Within revPBE, fcc Ag is found to have a Fermi-surface average of vF of 14.10 10⁵ m/s, a ħω_p (directional average) of 9.008 eV and an orientation-averaged ρλ product of 8.782 10⁻¹⁶ Ω m². Measurements on it find a plasma energy of 9.2 eV (optical constants). tetragonal NiAgIr2 in P4/mmm was studied in DFT-PBE (remark: doubtful), where its Fermi-surface average of vF equals 3.038 10⁵ m/s. Within DFT-PBE, CrB-type ScSi (remark: doubtful) is found to have a Fermi-surface average of vF of 4.248 10⁵ m/s. Within DFT-PBEsol, cubic ReO3 in Pm-3m is found to have a Fermi-surface average of vF of 8.729 10⁵ m/s, a ħω_p (directional average) of 5.805 eV and an orientation-averaged ρλ product of 13.04 10⁻¹⁶ Ω m². In experiments on it, the plasma energy is 5.5 eV (by Drude analysis of optical data, on a bulk sample). orthorhombic AgCuSn2 in Pmm2 (with the lattice vectors of AgCuAl2) was studied in DFT-PBEsol (remark: doubtful), where its Fermi-surface average of vF equals 10.43 10⁵ m/s. Within DFT (LDA), hexagonal LaTe in P63/mmc is found to have a Fermi-surface average of vF of 4.253 10⁵ m/s. orthorhombic BaSi in Cmcm was studied in DFT-PBEsol (remark: doubtful), where its Fermi-surface average of vF equals 2.836 10⁵ m/s. trigonal Ag3Sb in P-3m1 was studied in DFT-PBE (remark: doubtful), where its Fermi-surface average of vF equals 11.26 10⁵ m/s.